Computed values

CaCdAg4 (F-43m) was studied in r2SCAN meta-GGA, where its cell volume per atom equals 20.4 A^3/atom.

Within SCAN, Co2Ga2Ge (P-3m1) is found to have a cell volume per atom of 13.1 A^3/atom.

Within GFN1-xTB (tight binding), wurtzite InAs (P63mc) (+2% uniaxial strain along [11-20]) is found to have a cell volume per atom of 28.3 A^3/atom. When unstrained InAs (F-43m) is measured, the volume is 27.79 Å³/atom (diffraction).

FeIn3 (P42/mnm) was studied in DFT (PBEsol), where its cell volume per atom equals 20.4 A^3/atom.

Within r2SCAN meta-GGA, Zr2TiVN4 (I4/mmm) (remark: not the ground state; doubtful) is found to have a cell volume per atom of 11.0 A^3/atom.

Cd3HgSTe3 (Pm) (at 3 GPa) was studied in DFT (PBEsol), where its cell volume per atom equals 29.9 A^3/atom.

Mg3CdTeS3 (R3m) (ε_[11-20] = -1%, uniaxial) was studied in SCAN+rVV10, where its cell volume per atom equals 25.2 A^3/atom.

B2 PdCu was studied in vdW-DF3-opt2, where its cell volume per atom equals 13.3 A^3/atom. Experiment gives it a volume of 13.34 Å³/atom (diffraction).